{"formula": "orthorhombic Sn2AuAg5", "sg": "No. 38", "case": "on the lattice of Cu5AuSn2", "xc": "PW91", "computed E_gap [eV]": 0.0}
{"formula": "27R-SiC", "case": "+1.5% uniaxial strain along [1-100], other dimensions held", "xc": "GFN1-xTB (tight binding)", "computed E_gap [eV]": 2.3, "experimental value": "unstrained SiC (phase not stated): band gap = 2.86 eV (298 K, one of two polymorphs)"}
{"formula": "orthorhombic Ta2O5", "sg": "No. 59", "xc": "HSE06+D3(BJ)", "computed E_gap [eV]": 3.8, "experimental value": "Ta2O5 (phase not stated): band gap = 4.0 eV (n-type)"}
{"formula": "trigonal CdMgO2", "sg": "No. 156", "case": "on the lattice of MgZnO2", "xc": "WC", "computed E_gap [eV]": 0.9}
{"formula": "monoclinic Ag6STeI2", "sg": "No. 5", "case": "-1.5% uniaxial strain along [001]", "xc": "PBE0@PBE", "computed E_gap [eV]": 1.9}
{"formula": "In2SeS", "sg": "P-6m2", "case": "+2% biaxial strain in the (0001) plane", "xc": "GW (G0W0 from PBE)", "computed E_gap [eV]": 0.7}
{"formula": "Al4TeSe2S", "sg": "P3m1", "case": "+2.25% shear strain between [1-100] and [0001]", "xc": "GW (G0W0 from PBE)", "computed E_gap [eV]": 1.4}
{"formula": "cubic Ir3Hf", "sg": "No. 221", "xc": "revPBE", "computed E_gap [eV]": 0.0}
{"formula": "orthorhombic MoW2Si6", "sg": "No. 21", "case": "-0.5% uniaxial strain along [001]", "xc": "HSE06", "computed E_gap [eV]": 0.3}
{"formula": "hexagonal PtS2", "sg": "No. 186", "case": "on the lattice of SnS2", "xc": "GW (G0W0 from PBE)", "computed E_gap [eV]": 1.8, "experimental value": "unstrained PtS2 (P-3m1): band gap = 0.7 eV (powder, quoted from Hulliger)"}
{"formula": "rhombohedral NbKO3", "xc": "GW (G0W0 from PBE)", "computed E_gap [eV]": 3.8}
{"formula": "2H-AlP", "case": "at 4 GPa", "xc": "GW (G0W0 from PBE)", "computed E_gap [eV]": 2.7, "experimental value": "AlP (zincblende, F-43m) at ambient pressure: band gap = 2.42 eV (300 K, indirect)"}
{"formula": "MgCd3S2Se2", "sg": "Cm", "case": "-2% biaxial strain in the (001) plane", "xc": "HSE06@PBE", "computed E_gap [eV]": 1.9}
{"formula": "RbAgO", "sg": "I4/mmm", "xc": "HSE06@PBE", "computed E_gap [eV]": 3.0}
{"formula": "cubic SrHfO3", "sg": "Pm-3m", "xc": "GW (G0W0 from PBE)", "computed E_gap [eV]": 5.4, "experimental value": "band gap = 6.1 eV (cubic perovskite)"}
{"formula": "trigonal Mg2PbSe3", "sg": "No. 164", "xc": "HSE06", "computed E_gap [eV]": 1.6}